Computed values

| Crystal | Space group | Case | Theory | Remark | Volume [A^3/atom] | experimental value |
|---|---|---|---|---|---|---|
| InGa2P2Sb | Imm2, No. 44 | +0.5% biaxial strain in the (010) plane | GGA-PBEsol | - | 24.4 | - |
| Fe2RuNi2Cu | C2, No. 5 | spins parallel | DFT-LDA | - | 10.8 | - |
| praseodymium bromide (PrBr3) | Cmcm, No. 63 | - | rev-vdW-DF2 | - | 29.7 | PrBr3 (P63/m): volume 29.59 Å³/atom (diffraction) |
| barium cuprate (BaCuO2) | Cmmm, No. 65 | - | HSE12s | - | 15.1 | - |
| AgIn2F7 | R-3m, No. 166 | -1.5% uniaxial strain along [0001] | GGA-PBEsol | - | 13.1 | - |
| Ge3C | Imm2, No. 44 | - | r2SCAN+rVV10 | - | 16.9 | - |
| TiPt3 | Pmmn, No. 59 | - | r²SCAN | - | 15.2 | TiPt3 (P-3m1): volume 14.61 Å³/atom (diffraction) |
| Ca3LaSe4 | Cmmm, No. 65 | - | GGA-PBEsol | - | 25.8 | - |
| RbLiCuSe2 | I-4m2, No. 119 | - | SevenNet-0 (machine-learned potential) | - | 24.0 | - |
| BaSr2O3 | C2/c | - | rigid-ion Morse (force field) | - | 18.3 | - |
| BaSi4O9 | C2, No. 5 | - | r²SCAN | - | 11.4 | - |
| Sr2Ga2O5 | Immm | - | MACE-MPA-0 (machine-learned potential) | - | 21.5 | - |
| C10H9BrClNO2 | P21, No. 4 | at 8 GPa | r2SCAN+rVV10+SOC | doubtful: the cell isn't fully relaxed | 8.3 | C10H9BrClNO2 (P21) at ambient pressure: volume 10.69 Å³/atom (110 K, diffraction) |
| Ta4Mo3 | I4/mmm, No. 139 | +1% uniaxial strain along [100] | r²SCAN | - | 16.9 | - |
| La2Pd2Cu | C2/m, No. 12 | - | HSE | - | 23.5 | - |
| monoclinic nickel tungstate | - | at 8 GPa | GGA-PBEsol | - | 10.0 | NiWO4 (P2/c) at ambient pressure: volume 10.65 Å³/atom (diffraction) |
| TiZr3S6Se2 | R-3m | - | r²SCAN | - | 23.5 | - |
| TaNiAgAl | F-43m | - | MACE-MPA-0 (machine-learned potential) | - | 15.2 | - |
| CdAc2O4 | I4/mmm | - | r²SCAN | - | 16.9 | - |
| AsSbSeTe2 | C2, No. 5 | at 2 GPa | PET-MAD-S 1.6 (machine-learned potential) | doubtful: it relaxed to a cell whose proportions differ from the given one's by over 8% | 29.8 | - |
| Al6N2P3As | P3m1, No. 156 | - | DFT-LDA | - | 16.9 | - |
| Ca4Ir2NiPtN4 | Fmmm, No. 69 | - | GGA-PBEsol | - | 15.9 | - |
| NbPd7 | Fm-3m, No. 225 | at 3 GPa | GFN1-xTB (tight binding) | - | 15.4 | - |
| Hf4NbC3N2 | R-3m, No. 166 | - | SevenNet-0 (machine-learned potential) | - | 12.0 | - |
| TaNi2Al3 | P4/mmm, No. 123 | - | r²SCAN | - | 13.3 | - |
| valentinite (antimony trioxide) | - | -2.25% uniaxial strain along [001] | PET-MAD-S 1.6 (machine-learned potential) | - | 16.4 | unstrained Sb2O3 (Pccn): volume 16.56 Å³/atom (diffraction) |
| Fe2NiB | I-4 | - | PET-OMat-S (machine-learned potential) | - | 9.6 | - |
| AsTe2 | C2/m, No. 12 | -1% uniaxial strain along [100] | rev-vdW-DF2 | - | 30.6 | - |
| LaRh2Si2 | I4/mmm, No. 139 | - | GGA-PBEsol | - | 17.2 | - |
| Sr2Ca3Ni2 | C2/m, No. 12 | - | DFT-LDA | - | 27.6 | - |
| IrBi2 | C2/m, No. 12 | - | r²SCAN | - | 26.5 | - |
| Zn3Hg3S5Se | P1, No. 1 | - | SevenNet-l3i5 (machine-learned potential) | - | 23.9 | - |